Simulation summary

PBE run on AlAs2In2P in #44 finished: volume = 26.3 Å³/atom
Stillinger-Weber (force field) run on CdHgSTe in #156, +2% biaxial strain in the (0001) plane, other dimensions held finished: energy relative to the unstrained cell = 8.565 meV/atom, mean in-plane stress, positive in tension = 2.305 GPa
PBEsol run on Cd2MgS2Se in #156, -2.4% biaxial strain in the (11-20) plane finished: energy relative to the unstrained cell = 7.780 meV/atom, mean in-plane stress, positive in tension = -1.936 GPa
MACE-MPA-0 (machine-learned potential) run on CCrNRu in #186, at 2.5 GPa finished: volume = 8.6 Å³/atom
r2SCAN run on LiNbO2S in Cc (remark: doubtful: it includes the strain energy of another functional's geometry) finished: formation energy = -2.17 eV/atom
PBE run on Co5Ir in #38, -1% biaxial strain in the (100) plane finished: magnetic moment = 1.37 μB/atom
PBEsol run on AlNiO6Y2 in #148, +2% biaxial strain in the (0001) plane finished: lattice constant a = 5.429 Å, lattice constant c = 12.28 Å, density = 5.715 g/cm³, mean distance to the nearest neighbour = 1.978 Å, shortest distance from Y to its first shell of neighbours = 2.243 Å, longest distance from Y to its first shell of neighbours = 2.243 Å
PBE+U run on F7KNa2Ni2 in #139 finished: lattice constant a = 4.020 Å, lattice constant c = 19.86 Å
rigid-ion Morse (force field) run on orthorhombic barium orthosilicate, -0.75% biaxial strain in the (010) plane finished: volume = 16.3 Å³/atom [lab value: unstrained Ba2SiO4 (Pnma): volume = 15.84 Å³/atom (diffraction)]
PBE run on Co3Fe in #12 finished: density = 8.697 g/cm³, mean distance to the nearest neighbour = 2.478 Å, lattice constant a = 8.303 Å, lattice constant b = 2.511 Å, lattice constant c = 4.328 Å, β of the conventional cell = 100.1 °
PBE run on HfPd2 in #139, +1.6% biaxial strain in the (001) plane finished: density of states within about 0.2 eV of the Fermi level = 0.602 states/eV per atom, mean Fermi velocity = 4.215 10⁵ m/s, energy relative to the unstrained cell = 6.023 meV/atom, mean in-plane stress, positive in tension = 3.800 GPa
HSE06@PBE run on Sn4S5Se3 in Cm, -3% biaxial strain in the (100) plane finished: theoretical smallest direct gap = 0.776 eV [lab value: unstrained SnS1.25Se0.75 (alloy, P-3m1): optical gap = 1.71 eV (300 K, piezoreflectance)]
PBE+D3(BJ) run on InSbSe2Te in #160, on the lattice of BiSbSe2Te finished: theoretical band gap = 0.45 eV
GFN1-xTB (tight binding) run on hexagonal-diamond Ge in P63/mmc finished: volume = 24.4 Å³/atom [lab value: Ge (Fd-3m): volume = 22.64 Å³/atom (298 K, diffraction)]
PBEsol run on In3Mg in #221 finished: density of states within about 0.2 eV of the Fermi level = 0.390 states/eV per atom, mean Fermi velocity = 12.69 10⁵ m/s
PBEsol run on cubic tantalum carbide finished: bulk modulus = 346 GPa [lab value: bulk modulus = 283 GPa (rock salt, single crystal, from measured single-crystal elastic constants)]